DFT (r2SCAN) run on BeCN2 in Cc finished: mean atomic volume = 7.3 Å^3/atom
DFT (r2SCAN) run on La2ScN3 in Pmmn finished: mean atomic volume = 16.3 Å^3/atom
DFT (r2SCAN) run on BiGaO₃ in P6₃/mmc, No. 194 finished: mean atomic volume = 13.4 Å^3/atom
DFT (r2SCAN) run on Zn₃BN₃ in P-6, No. 174 finished: mean atomic volume = 12.9 Å^3/atom
r2SCAN+rVV10 run on L21 Fe₂TiGa finished: mean atomic volume = 13.1 Å^3/atom [experiment: volume = 12.54 Å³/atom (diffraction)]
DFT (r2SCAN) run on MgCo₂Be₈Si in P-4m2, No. 115 finished: mean atomic volume = 8.8 Å^3/atom
DFT (r2SCAN) run on Y₂Si₂B in Amm2, No. 38 finished: mean atomic volume = 17.7 Å^3/atom
r2SCAN+rVV10 run on GeSi2Se6 in Fdd2 finished: mean atomic volume = 28.0 Å^3/atom
DFT (r2SCAN) run on MoMnGe in Pnma finished: mean atomic volume = 14.6 Å^3/atom
DFT (r2SCAN) run on MnCuBi in P4/nmm, No. 129 finished: mean atomic volume = 19.6 Å^3/atom
LAK run on Zn₃Si₇P₆ in P-42m, No. 111 finished: mean atomic volume = 19.7 Å^3/atom
DFT (r2SCAN) run on wurtzite HgSe finished: mean atomic volume = 29.6 Å^3/atom [experiment: HgSe (F-43m): volume = 27.98 Å³/atom (diffraction)]
r2SCAN+rVV10 run on Fr₂SbH in I4mm, No. 107 finished: mean atomic volume = 48.8 Å^3/atom
r2SCAN+rVV10 run on RhZrTe₄ in P-3m1, No. 164 finished: mean atomic volume = 27.3 Å^3/atom
r2SCAN+U run on NiGaO₃ in P2₁/c, No. 14 finished: mean atomic volume = 9.2 Å^3/atom
DFT (r2SCAN) run on LiPbNdIrO₆ in Pc, No. 7 finished: mean atomic volume = 12.3 Å^3/atom
r2SCAN+rVV10 run on YBiO in P4/nmm finished: mean atomic volume = 21.7 Å^3/atom
DFT (r2SCAN) run on VRhGa₂ in Fm-3m, No. 225 finished: mean atomic volume = 14.0 Å^3/atom
r2SCAN+rVV10 run on Cu₂RuS₃ in Pca2₁, No. 29 finished: mean atomic volume = 14.7 Å^3/atom
DFT (r2SCAN) run on InRuO3 in P21/c finished: mean atomic volume = 11.4 Å^3/atom
r2SCAN+rVV10 run on Sn2Sb2O5 in C2221 finished: mean atomic volume = 15.9 Å^3/atom
DFT (r2SCAN) run on Ta3Ru5 in Cmmm finished: mean atomic volume = 15.2 Å^3/atom
r2SCAN+rVV10 run on GaHfSbO6 in P-31c finished: mean atomic volume = 11.2 Å^3/atom
r2SCAN+rVV10 run on LiHg2InS4 in I-42m finished: mean atomic volume = 24.0 Å^3/atom
r2SCAN+U run on CrVO4 in P41 finished: mean atomic volume = 10.0 Å^3/atom [experiment: CrVO4 (Cmcm): volume = 11.38 Å³/atom (diffraction)]
r2SCAN+rVV10 run on Ni₁₂OsTa₇Te₁₂ in P2/m, No. 10 finished: mean atomic volume = 19.5 Å^3/atom
r2SCAN+rVV10 run on Fe2SBr2 in Pnma finished: mean atomic volume = 24.5 Å^3/atom
r2SCAN+rVV10 run on Bi₂ZnFeTe₅ in P-3m1, No. 164 finished: mean atomic volume = 30.6 Å^3/atom
r2SCAN+rVV10 run on PdGeAs₂ in P2₁/c, No. 14 finished: mean atomic volume = 19.7 Å^3/atom
r2SCAN+U run on YPtGaO₅ in Pbam, No. 55 finished: mean atomic volume = 11.6 Å^3/atom
DFT (r2SCAN) run on BIBO (BiB₃O₆) finished: mean atomic volume = 11.4 Å^3/atom [experiment: volume = 11.13 Å³/atom (diffraction)]
r2SCAN+rVV10 run on Cu₃Sb₂ in P3, No. 143 finished: mean atomic volume = 19.1 Å^3/atom